HfZrO₄, nanosheet; DFT (r2SCAN); EA 3.15 eV
w-BN(112̄0) (P6₃mc), film thickness 5.1 Å; SCAN; EA 2.37 eV [measured: BN (cubic, F-43m): electron affinity -0.3 eV]
TiW2SSe5, sheet; DFT-PBE; EA 5.08 eV
rock salt CaSe(001) (Fm3̄m), film thickness 14.7 Å; DFT-PBEsol; EA 2.77 eV [measured: CaSe (Fm-3m): electron affinity 2.32 eV (temperature dependence of conductivity and thermionic emission)]
rhombohedral NaHFCl(112̄0) (R3m), film thickness 4.1 Å; PW91; EA 1.73 eV
Ge₃N₄, (0001)-oriented slab, film thickness ~8 Å; DFT-PBE; EA 5.23 eV
tetragonal GeO₂(001), film thickness 4.4 Å; HSE06@PBE; EA 6.30 eV
ZrSSe, nanosheet; hybrid DFT (HSE06) (remark: doubtful); EA 4.87 eV